Calculated properties

At the LAK level, ordered ReS₀.₅Se₀.₅Te (P3m1, #156) (in the unit cell of W₂SSeTe₂) shows a net spin moment of 0.3 μB/atom. At the DFT-PBEsol level, ordered Hf₀.₅Ti₀.₅O₂ (Pc, #7) (-1.6% (001) biaxial strain) (remark: without LO-TO splitting) shows a maximum zone-center phonon frequency (no LO-TO splitting) of 790 1/cm. At the rVV10 level, ZrAs (Fm-3m) shows an average volume per atom of 21 Å3/atom. In the lab, ZrAs (P63/mmc) shows a volume of 20.16 Å³/atom (diffraction). At the rigid-ion Morse (force field) level, MgZnO2 (Cm) (Cm order with 50% unlike pairs) shows an average volume per atom of 12 Å3/atom. According to DFT-PBE, O₄SiZn₂ phase II (-2% (001) biaxial strain) has a calculated band-gap energy of 2.7 eV. Measurements on unstrained O4SiZn2 (willemite, R-3) find a band gap of 5.4 eV. At the PET-MAD-S 1.6 (machine-learned potential) level, HfSi2 (Fm-3m) shows a total energy with respect to the Cmcm structure of 828.3 meV atom⁻¹. According to DFT-PBEsol, Ge₆Mn₃Nb₃Y (P6mm, #183) (-1.6% (0001) biaxial strain) has an out-of-plane strain normal to (0001) of 0.871 %. At the DFT-PBEsol level, HfN₃NbZr (Imm2, #44) (-1% [100] uniaxial strain) shows a lattice parameter along the a axis of 3.134 Å, a unit-cell parameter b of 4.461 Å, a lattice parameter c of 9.586 Å, a mass density of 10.03 g cm⁻³, a mean nearest-neighbour distance of 2.211 Å and a minimum distance from Hf to its nearest neighbors of 2.180 Å.